Crystal & Space group & Theory & Remark & Result & expt. \\
\hline
Zn$_4$Fe$_4$Rh$_3$TiO$_{16}$ & #15 & HSE06 & - & site magnetic moment (max.) 4.05 μ_B; saturation magnetization 0.04 T; energy of the lowest non-ferromagnetic order relative to the ferromagnetic state -2 meV per magnetic atom & - \\
Sr3AgZr4(AsO4)8 & P1 & r²SCANh & the magnetic order is undecided & site magnetic moment (max.) 0.52 μ_B; saturation magnetization 0.02 T & - \\
Ag16Hg8Ge7TcO32 & P2 & r2SCAN & the magnetic order is undecided & site magnetic moment (max.) 0.40 μ_B; saturation magnetization 0.01 T; magnitude of the spin polarization at the Fermi level 4 %; energy of the lowest non-ferromagnetic order relative to the ferromagnetic state 0.0 meV per magnetic atom & - \\
Ru2Be2Ga & P4/mbm & r2SCAN & - & site magnetic moment (max.) 0.37 μ_B; saturation magnetization 0.00 T; magnitude of the spin polarization at the Fermi level 0.00 %; energy of the lowest non-ferromagnetic order relative to the ferromagnetic state -10 meV per magnetic atom & - \\
barium strontium iridium oxide (Ba$_2$SrIrO$_6$) & #12 & r²SCAN+rVV10 & - & site magnetic moment (max.) 1.17 μ_B; saturation magnetization 0.00 T; energy of the lowest non-ferromagnetic order relative to the ferromagnetic state -42 meV per magnetic atom & - \\
intermetallic FeCu$_3$Al$_6$ & #156 & r2SCAN & - & site magnetic moment (max.) 1.16 μ_B; saturation magnetization 0.00 T; magnitude of the spin polarization at the Fermi level 0.00 %; energy of the lowest non-ferromagnetic order relative to the ferromagnetic state -23 meV per magnetic atom & - \\
linnaeite (Co$_3$S$_4$) & - & r2SCAN & - & site magnetic moment (max.) 2.00 μ_B; saturation magnetization 0.00 T; energy of the lowest non-ferromagnetic order relative to the ferromagnetic state -128 meV per magnetic atom & - \\
thallium barium tungsten oxide (TlBa$_7$W$_8$O$_{32}$) & #82 & B3LYP & the magnetic order is undecided & site magnetic moment (max.) 0.30 μ_B; saturation magnetization 0.01 T & - \\
LiNiNbO4 & P4322 & r²SCAN+U & - & site magnetic moment (max.) 1.68 μ_B; saturation magnetization 0.00 T; energy of the lowest non-ferromagnetic order relative to the ferromagnetic state -2 meV per magnetic atom & - \\
scandium carbide (Sc$_2$C) & #166 & r2SCAN & the magnetic order is undecided & site magnetic moment (max.) 0.02 μ_B; saturation magnetization 0.04 T; magnitude of the spin polarization at the Fermi level 37 % & - \\
Ca$_{16}$OsSi$_7$O$_{32}$ & #8 & r2SCAN & - & site magnetic moment (max.) 1.37 μ_B; saturation magnetization 0.06 T & - \\
Pb$_2$Bi$_2$NiTi$_3$O$_{12}$ & #1 & r²SCAN+U+rVV10 & - & site magnetic moment (max.) 1.68 μ_B; saturation magnetization 0.00 T; energy of the lowest non-ferromagnetic order relative to the ferromagnetic state -1 meV per magnetic atom & - \\
intermetallic Tm$_{13}$In$_2$ & #2 & r2SCAN & 4f moments left out; the magnetic order is undecided & site magnetic moment (max.) 0.20 μ_B; saturation magnetization 0.00 T; magnitude of the spin polarization at the Fermi level 0.00 %; energy of the lowest non-ferromagnetic order relative to the ferromagnetic state -3 meV per magnetic atom & - \\
Mg2MoO4 & P4122 & r²SCAN+U & - & site magnetic moment (max.) 1.08 μ_B; saturation magnetization 0.00 T; energy of the lowest non-ferromagnetic order relative to the ferromagnetic state -44 meV per magnetic atom & - \\
spiroffite-type Co$_2$Te$_3$O$_8$ & - & r2SCAN & - & site magnetic moment (max.) 2.52 μ_B; saturation magnetization 0.00 T; energy of the lowest non-ferromagnetic order relative to the ferromagnetic state -27 meV per magnetic atom & - \\
manganese iridium oxide (MnIrO$_4$) & #65 & r2SCAN & - & site magnetic moment (max.) 2.71 μ_B; saturation magnetization 0.40 T; magnitude of the spin polarization at the Fermi level 65 %; energy of the lowest non-ferromagnetic order relative to the ferromagnetic state 17 meV per magnetic atom & - \\
cadmium beryllium ruthenium oxide (Cd$_{15}$Be$_8$RuO$_{24}$) & #1 & r²SCANh & the magnetic order is undecided & site magnetic moment (max.) 2.45 μ_B; saturation magnetization 0.08 T & - \\
aluminum molybdenum oxide (AlMoO$_4$) & #65 & r²SCAN+U & - & site magnetic moment (max.) 0.52 μ_B; saturation magnetization 0.00 T; energy of the lowest non-ferromagnetic order relative to the ferromagnetic state -46 meV per magnetic atom & - \\
intermetallic Co$_7$Al$_3$ & #12 & r2SCAN & - & site magnetic moment (max.) 2.19 μ_B; saturation magnetization 1.08 T; magnitude of the spin polarization at the Fermi level 37 %; energy of the lowest non-ferromagnetic order relative to the ferromagnetic state 45 meV per magnetic atom & - \\
scandium cobalt germanide (Sc$_2$Co$_{12}$Ge$_7$) & #174 & r2SCAN & - & site magnetic moment (max.) 1.52 μ_B; saturation magnetization 0.00 T; magnitude of the spin polarization at the Fermi level 0.00 %; energy of the lowest non-ferromagnetic order relative to the ferromagnetic state -14 meV per magnetic atom & - \\
intermetallic NpFe$_4$Al$_8$ & #139 & r2SCAN & the magnetic order is undecided & site magnetic moment (max.) 3.45 μ_B; saturation magnetization 0.22 T; magnitude of the spin polarization at the Fermi level 1 %; energy of the lowest non-ferromagnetic order relative to the ferromagnetic state -25 meV per magnetic atom & - \\
nickel gallium oxide (Ni$_2$GaO$_4$) & #227 & PBEsol & - & site magnetic moment (max.) 1.10 μ_B; saturation magnetization 0.00 T; magnitude of the spin polarization at the Fermi level 0.00 %; energy of the lowest non-ferromagnetic order relative to the ferromagnetic state -5 meV per magnetic atom & - \\
scandium gallium antimonide (Sc$_{10}$Ga$_3$Sb$_3$) & #189 & r²SCAN+rVV10 & the magnetic order is undecided & site magnetic moment (max.) 0.08 μ_B; saturation magnetization 0.02 T; magnitude of the spin polarization at the Fermi level 9 %; energy of the lowest non-ferromagnetic order relative to the ferromagnetic state 1 meV per magnetic atom & - \\
manganese tin carbide (Mn$_3$SnC) & #221 & r2SCAN & - & site magnetic moment (max.) 3.07 μ_B; saturation magnetization 0.00 T; magnitude of the spin polarization at the Fermi level 0.00 %; energy of the lowest non-ferromagnetic order relative to the ferromagnetic state -84 meV per magnetic atom & ordered moment 2.4 μB (cubic antiperovskite, powder, for Mn, neutron diffraction), saturation moment per atom 0.234 μB (cubic antiperovskite, powder, 5 K, SQUID magnetization) \\
lithium copper manganese chloride (Li$_{23}$CuMn$_4$Cl$_{32}$) & #12 & r²SCAN+U & the magnetic order is undecided & site magnetic moment (max.) 4.48 μ_B; saturation magnetization 0.00 T; energy of the lowest non-ferromagnetic order relative to the ferromagnetic state -1 meV per magnetic atom & - \\
ZrMoCr & Imma & r2SCAN & - & site magnetic moment (max.) 2.24 μ_B; saturation magnetization 0.00 T; magnitude of the spin polarization at the Fermi level 0.00 %; energy of the lowest non-ferromagnetic order relative to the ferromagnetic state -143 meV per magnetic atom & - \\
gadolinium rhodium boride (GdRh$_3$B$_2$) & #191 & r²SCAN+rVV10 & - & site magnetic moment (max.) 7.18 μ_B; saturation magnetization 1.08 T; magnitude of the spin polarization at the Fermi level 7 %; energy of the lowest non-ferromagnetic order relative to the ferromagnetic state 8 meV per magnetic atom & saturation moment per atom 1.283 μB \\
zinc cobalt iron oxide (Zn$_3$CoFe$_8$O$_{16}$) & #115 & r²SCAN+U & - & site magnetic moment (max.) 4.01 μ_B; saturation magnetization 0.00 T; energy of the lowest non-ferromagnetic order relative to the ferromagnetic state -35 meV per magnetic atom & - \\
intermetallic Mn$_2$Ni & #62 & r2SCAN & - & site magnetic moment (max.) 3.70 μ_B; saturation magnetization 0.00 T; magnitude of the spin polarization at the Fermi level 0.00 %; energy of the lowest non-ferromagnetic order relative to the ferromagnetic state -59 meV per magnetic atom & - \\
Gd$_{12}$Ta$_3$SbO$_{28}$ & #12 & r2SCAN & the magnetic order is undecided & site magnetic moment (max.) 6.88 μ_B; saturation magnetization 0.55 T; energy of the lowest non-ferromagnetic order relative to the ferromagnetic state -3 meV per magnetic atom & - \\
manganese indium chloride (Mn$_3$In$_2$Cl$_8$) & #12 & r²SCAN+U+rVV10 & - & site magnetic moment (max.) 4.48 μ_B; saturation magnetization 0.00 T; energy of the lowest non-ferromagnetic order relative to the ferromagnetic state -1 meV per magnetic atom & - \\
In7V8WO28 & C2 & r²SCAN+U & - & site magnetic moment (max.) 1.30 μ_B; saturation magnetization 0.22 T; energy of the lowest non-ferromagnetic order relative to the ferromagnetic state 1 meV per magnetic atom & - \\